Computed values

Experimentally, BP (F-43m) has a volume of 11.77 Å³/atom (diffraction). With r2SCAN+rVV10, we obtain for BP (boron monophosphide) in Fmm2, #42 a volume per atom of 16.7 A^3/atom. Calculations on Li2WNi3O8 in P63mc, #186 with PBE+U yield a volume per atom of 10.3 A^3/atom. As measured, unstrained PbTe (Fm-3m) has a volume of 33.36 Å³/atom (120 K, diffraction). With DFT (PBE), we obtain for rock-salt lead monotelluride ((001)-plane biaxial strain: +1%) a volume per atom of 36.0 A^3/atom. Calculations on ScY2O4Cl in P4/mmm with DFT (PBE) yield a volume per atom of 16.2 A^3/atom. With SevenNet-0 (machine-learned potential), we obtain for SiSn in Cm a volume per atom of 27.4 A^3/atom. With PET-OMAD-S (machine-learned potential), we obtain for Ta3CN2 in Amm2 (+1% biaxial strain in the (010) plane) a volume per atom of 11.6 A^3/atom. With DFT (PBEsol), we obtain for Lu4As3P in Pm-3m, #221 a volume per atom of 21.5 A^3/atom. With DFT-LDA, we obtain for Sr2HfTiO6 in P4/mmm, #123 a volume per atom of 12.5 A^3/atom. Measurements on LuTaO4 (P2/c) find a volume of 11.92 Å³/atom (diffraction). Calculations on LuTaO4 (lutetium orthotantalate) in P21, #4 with PW91 yield a volume per atom of 11.9 A^3/atom. Calculations on In6NP3Sb2 in P3m1, #156 with DFT (PBE) yield a volume per atom of 27.7 A^3/atom. With DFT (PBEsol), we obtain for GeSiO4 in C2/m, #12 (under an applied pressure of 3 GPa) a volume per atom of 8.5 A^3/atom. With DFT (PBE), we obtain for Y11Mn4In9 in Cmmm, #65 a volume per atom of 24.7 A^3/atom. Calculations on InAl3N4 in P3m1 (at 15 GPa) with PET-OMat-S (machine-learned potential) yield a volume per atom of 11.0 A^3/atom. Calculations on HfGeSi2O8 in P3m1 with DFT (PBE) yield a volume per atom of 21.6 A^3/atom. When AlSb (F-43m) is measured, the volume is 28.86 Å³/atom (diffraction). With PET-MAD-S 1.6 (machine-learned potential), we obtain for AlSb (aluminium antimonide) in F-43m, #216 a volume per atom of 29.6 A^3/atom. With DFT (PBEsol), we obtain for Ca2LaCP in P4mm, #99 a volume per atom of 24.5 A^3/atom.